Benchmark for C4H6N10 (P21/c)

Volume. Calculations give 9.026 Å³/atom with rVV10, 8.916 Å³/atom with r2SCAN+D3(BJ) and 8.79 Å³/atom with r2SCAN+rVV10. In the lab it is 9.22 Å³/atom (193 K, diffraction).